| Compound | Space group | Case | expt. | Method | Remark | Result |
|---|---|---|---|---|---|---|
| S | P21/c | at 3 GPa | S (Fddd) at ambient pressure: volume = 25.76 Å³/atom (298 K, diffraction) | r2SCAN+D3(BJ) | - | average volume per atom 21.5 Å³/atom |
| TaW4MoN6 | P-6m2 | - | - | PBEsol | - | mean density of states in a window of roughly ±0.4 eV centred on EF 0.473 states/eV per atom |
| Ba2YAuO6 | P4/mmm | P4/mmm order with 33% unlike pairs | - | LDA | - | calculated band gap 0.00 eV |
| MnGe | P213 | -1.5% uniaxial strain along [001] | unstrained MnGe (B20, P213): ordered moment = 1.81 μB (for Mn, neutron powder diffraction) | HSE12s | - | mean density of states in a window of roughly ±0.2 eV centred on EF 0.439 states/eV per atom; degree of spin polarisation around EF -45.47 %; largest local spin magnetic moment μ_spin 3.546 μ_B |
| UFe4C4 | I4/m | - | - | r2SCAN | - | total magnetic moment per atom 0.95 Bohr magnetons per atom |
| Nb4Co3Ni3Ti2 | Pm | - | - | HSE06 | - | mean density of states in a window of roughly ±0.4 eV centred on EF 0.790 states/eV per atom |
| Cs6AgAuO2 | P-6m2 | - | - | TM | - | average volume per atom 37.0 Å³/atom |
| Cu2HgIn2Se5 | Cm | - | - | MACE-MPA-0+D3(BJ) (machine-learned potential) | - | softest optical mode frequency at q = 0 (negative if unstable) 22.32 cm-1 |
| Ti2GaC | R3m | -1% uniaxial strain along [1-100] | - | HSE06 | - | mean density of states in a window of roughly ±0.2 eV centred on EF 0.220 states/eV per atom; average vF 6.029 10⁵ m/s; energy relative to the unstrained structure 1.321 meV per atom; stress along the uniaxial loading direction (positive for tension) -3.188 GPa |
| Ti3MoSi4 | Pm | -4.5% biaxial strain in the (001) plane | - | LAK | - | mean density of states in a window of roughly ±0.2 eV centred on EF 0.520 states/eV per atom |
| ScPt5As | P4/mmm | - | - | LDA | - | ΔEf -0.77 eV/atom |
| V2Si | I4/mcm | - | V2Si (phase not stated): density = 5.48 g/cm³ (288 to 298 K) | r2SCAN | - | lattice parameter a 5.716 Å; c-axis lattice parameter 4.819 Å; density 5.482 g/cm3; mean distance to the closest neighbouring atom 2.452 Å |
| Ir3Au | R-3m | - | - | PBEsol | - | average volume per atom 14.8 Å³/atom |
| YbI2 | Pnnm | +3.6% shear strain between [001] and [100] | - | r2SCANh | 4f levels left out | calculated minimum direct band gap 4.707 eV; median optical transition energy E_med 8.020 eV |
| L12 VRh3 | - | - | - | r2SCAN | - | second-order elastic constant C44 211.5 GPa; Poisson's ratio (Voigt–Reuss–Hill average) 0.248; polycrystalline P-wave velocity 6.741 km s⁻¹; aggregate shear-wave velocity VS 3.901 km s⁻¹; Debye temperature (elastic) 542.3 K |
| CuFe5Se8 | F-43m | - | - | PBEsol | doubtful | total magnetic moment per atom 0.20 Bohr magnetons per atom |